Calculated properties

Task: estimate the r2SCAN result for CrPt$_{2}$Cu in Pmmm, No. 47.
Answer: energy of formation -0.34 eV per atom

Task: estimate the r2SCAN+rVV10 result for tin ditelluride in P6$_{3}$mc, No. 186.
Answer: elastic constant (C11) 73.3 GPa, elastic constant (C12) 34.0 GPa, elastic constant (C13) 23.1 GPa, elastic constant (C33) 29.5 GPa and elastic constant (C44) 8.2 GPa

Task: estimate the r2SCAN+U result for ZnFe2(SeO3)4 in Pc.
Answer: electrons per atom (filled shells, O 2p) 5.0 and band centre from the valence band top (filled shells, O 2p) -2.93 eV

Q: What does r2SCAN give for ErIrGa in Pnma, No. 62?
A: The permittivity at 633 nm (ε1) is -0.25 and the permittivity at 633 nm (ε2) is 18.

Q: What does r2SCAN give for Ti$_{2}$VMo in F$\bar{4}$3m, No. 216?
A: The mean Bader basin volume (Ti) is 12.0 Å³, the mean Bader basin volume (V) is 14.3 Å³ and the mean Bader basin volume (Mo) is 24.8 Å³.

Q: What does HSE06 give for Cu$_{2}$NiMn$_{3}$(PO$_{4}$)$_{6}$ in P1, No. 1?
A: The sizes of the largest moments within atomic spheres (Mn) is 2.57 μB, the sizes of the largest moments within atomic spheres (Ni) is 1.73 μB and the sizes of the largest moments within atomic spheres (Cu) is 0.82 μB.

Task: estimate the r2SCAN result for Ta3Fe in Pm-3n.
Answer: net moment 0.00 μB per atom

Task: estimate the r2SCAN+U result for Ra$_{3}$Mn$_{2}$RuO$_{9}$ in R3m, No. 160.
Answer: electron mass (in the ab plane) 32 m_e

Q: What does r2SCAN give for Ce$_{3}$AmO$_{8}$ in R$\bar{3}$m, No. 166?
A: The net moment is 0.42 μB per atom.

Q: What does r2SCAN give for La$_{5}$Al$_{2}$ in Ibam, No. 72?
A: The unscreened plasma energy of free electrons is 2.43 eV, the least unscreened plasma energy over polarisations is 2.07 eV, the lowest plasmon is 11.53 eV, the plasmonic quality −ε1/ε2 at 633 nm is 0.34, the sunlight absorbed by an opaque piece is 34 % and the daylight through a 10 nm film is 19 %.

Experimentally, C6H6BBrO2 (P-1) has a volume of 11.61 Å³/atom (108 K, diffraction).
Q: What does r2SCAN+rVV10 give for bromobenzeneboronic acid in P$\bar{1}$, No. 2?
A: The volume is 10.8 Å³ per atom.

Task: estimate the r2SCAN+U result for Y2NiF8 in C2/m.
Answer: elastic constant (C44) 35.4 GPa, elastic constant (C55) 75.9 GPa, elastic constant (C66) 24.2 GPa, elastic constant (C15) -25.6 GPa, elastic constant (C25) 30.6 GPa and elastic constant (C35) 8.5 GPa

Q: What does r2SCAN give for LiCmSe$_{2}$ in I4$_{1}$/amd, No. 141?
A: The hole mass (in the ab plane) is 0.93 m_e and the hole mass (along c) is 0.99 m_e.

Q: What does r2SCAN give for SrAu6Zn in P4/mmm?
A: The interband ε2 (0.5 eV) is 62, the interband ε2 (0.75 eV) is 56, the interband ε2 (1 eV) is 45, the interband ε2 (1.25 eV) is 29, the interband ε2 (1.5 eV) is 19 and the interband ε2 (2 eV) is 9.2.

Task: estimate the r2SCAN result for Sc2CoAs2 in P63/mmc.
Answer: field gradient Vzz (Sc) 0.14 ×10²¹ V/m², field gradient's asymmetry (Sc) 0.33, quadrupole coupling size (Sc) 0.757 MHz, highest NQR line (Sc) 0.160 MHz, field gradient Vzz (Co) 11.9 ×10²¹ V/m² and field gradient's asymmetry (Co) 0.04

Task: estimate the r2SCAN+rVV10 result for C$_{17}$H$_{15}$N$_{3}$O$_{3}$ in Cc, No. 9.
Answer: theoretical band gap 2.15 eV